Cd<sub>2</sub>Ca<sub>6</sub>N in Fm-3m, No. 225 | r2SCAN+rVV10 (remark: doubtful: it includes the strain energy of another functional's geometry) | formation energy from the elements -0.5 eV atom⁻¹
Ni<sub>3</sub>Co<sub>4</sub>Ru in Pmmm, No. 47 | MACE-MPA-0 (machine-learned potential) (remark: without LO-TO splitting) | highest-frequency Γ mode without LO–TO splitting 239 1/cm
W<sub>2</sub>TaS<sub>6</sub> in Cm, No. 8, under uniaxial strain of +0.8% in the [010] direction | LDA | computed E<sub>gap</sub> 0.0 eV
reidite (ZrSiO4) in I41/a | HSE | computed E<sub>gap</sub> 6.1 eV [experiment: ZrSiO4 (I41/amd): band gap 7.1 eV (estimate from synchrotron-excited luminescence spectra)]
LiZnInSe3 in Cm | GGA-PBEsol | average electron effective mass 0.15 m0
Al<sub>2</sub>AuPd in C2/m, No. 12 | r2SCAN+rVV10 (remark: doubtful: it includes the strain energy of another functional's geometry) | total-energy difference E − E_P-3m1 -110.9 meV atom⁻¹
EuCsTe<sub>2</sub> in P6<sub>3</sub>/mmc, No. 194, under uniaxial strain of +2.4% in the [0001] direction | r²SCAN | atomic volume 43 A^3/atom
Zr<sub>3</sub>Y<sub>5</sub>N<sub>8</sub> in R-3m, No. 166 | r²SCAN | lattice constant a 6.718 Å | lattice parameter c 16.55 Å | density 6.392 g cm⁻³ | average nearest-neighbor distance 2.346 Å
In<sub>4</sub>N<sub>2</sub>PAs in Cm, No. 8 | HSE (remark: doubtful: it includes the strain energy of another functional's geometry) | formation energy from the elements 0.1 eV atom⁻¹
ScSb<sub>3</sub>Se<sub>4</sub>TeS in Pm, No. 6 | rev-vdW-DF2 (remark: doubtful: the gap is so narrow that the bands may be inverted) | average electron effective mass 0.34 m0
CrNi5P in P4/mmm | GGA-PBEsol (remark: doubtful) | MAE per atom (> 0 for easy axis) 0.036 meV atom⁻¹ | uniaxial magnetocrystalline anisotropy constant K<sub>u</sub> (positive for easy axis) 0.519 MJ/m³
HgCu<sub>2</sub>SiS<sub>2</sub>TeSe in P1, No. 1, -4.5% biaxial strain in (001), no Poisson relaxation | HSE | computed E<sub>gap</sub> 1.5 eV
Sn<sub>2</sub>PSe<sub>2</sub> in R-3m, No. 166, under uniaxial strain of +1.6% in the [11-20] direction | r2SCAN+D3(BJ) | near-Fermi-level density of states (DOS, window half-width ≈ 0.2 eV) 0.219 states/eV per atom | energy relative to the unstrained structure 1.935 meV atom⁻¹ | uniaxial stress (tension positive) 1.519 GPa
GaCdAsSe in R3m, No. 160 | r²SCAN | orientationally averaged effective hole mass (harmonic average) 0.105 m0 | VRH shear modulus G 28.50 GPa | aggregate Young's modulus Y (VRH) 73.89 GPa | C11 100.3 GPa | C12 37.10 GPa
ZrSrTeO<sub>6</sub> in P312, No. 149, 3 GPa | MACE-MPA-0 (machine-learned potential) | atomic volume 15 A^3/atom
GeSi6C in Amm2 | GGA-PBEsol | atomic volume 18 A^3/atom
Sn<sub>2</sub>STe in P4/mmm, No. 123 | RPA@r2SCAN | formation energy from the elements -0.3 eV atom⁻¹
Mo<sub>5</sub>Al in Cmmm, No. 65, (010) plane strained biaxially by +0.75% | GGA-PBEsol | near-Fermi-level density of states (DOS, window half-width ≈ 0.2 eV) 0.817 states/eV per atom | energy relative to the unstrained structure 1.652 meV atom⁻¹ | half-trace of the in-plane stress tensor (compression negative) 2.440 GPa
YWO4 in I41/a, at 3 GPa | r²SCAN | lattice constant a 5.195 Å | lattice parameter c 10.85 Å | density 7.640 g cm⁻³ | average nearest-neighbor distance 1.932 Å | shortest W–neighbor distance in the first coordination shell 1.861 Å | maximum first-shell bond length around tungsten 1.861 Å
Ba2PtIrSb2 in P-6m2 | HSE | atomic volume 29 A^3/atom
TiRhAuSn in F-43m | r²SCAN | near-Fermi-level density of states (DOS, window half-width ≈ 0.2 eV) 0.675 states/eV per atom | mean carrier speed at the Fermi energy 3.347 10⁵ m/s
Al<sub>4</sub>Nb<sub>3</sub> in Immm, No. 71 | WC | near-Fermi-level density of states (DOS, window half-width ≈ 0.2 eV) 0.531 states/eV per atom
SnAu<sub>4</sub>Ag in F-43m, No. 216 | r²SCAN | near-Fermi-level density of states (DOS, window half-width ≈ 0.2 eV) 0.521 states/eV per atom
VS<sub>2</sub> in Fmm2, No. 42 | rev-vdW-DF2 | magnetization M 0.2 μB per atom
Cu<sub>10</sub>Pd<sub>4</sub>CoFe in C2/m, No. 12, same cell size and shape as FeCoPd<sub>4</sub>Ni<sub>10</sub> | GGA-PBEsol | average nearest-neighbor distance 2.457 Å | average distance from the Cu site to its first coordination shell 2.498 Å
BaFCl in P4/nmm, No. 129 | GGA-PBEsol | orientationally averaged effective hole mass (harmonic average) 1.480 m0
CrMnCo4Al2 in P4/mmm | SevenNet-l3i5 (machine-learned potential) | atomic volume 12 A^3/atom
Ga<sub>2</sub>Ni<sub>4</sub>GdLa in P-6m2, No. 187 | PET-OMat-S (machine-learned potential) | bulk modulus B 80 GPa
Ir<sub>6</sub>CrSc in P4/mmm, No. 123 | GGA-PBEsol | density 18.38 g cm⁻³ | average nearest-neighbor distance 2.651 Å | lattice constant a 5.444 Å | lattice parameter c 3.811 Å | mean distance between the scandium site and the 12 closest atoms 2.753 Å
ZrGeO<sub>4</sub> in P4/nbm, No. 125, (001) plane strained biaxially by +1% | r2SCAN+D3(BJ) (remark: doubtful) | average electron effective mass 1.78 m0
Ru<sub>4</sub>Nb<sub>4</sub>CN<sub>3</sub> in Pmm2, No. 25 | HSEsol | computed E<sub>gap</sub> 0.0 eV
PtPdSe<sub>2</sub>O<sub>6</sub> in P-1, No. 2, under uniaxial strain of -1% in the [001] direction | rSCAN | orientationally averaged effective hole mass (harmonic average) 2.377 m0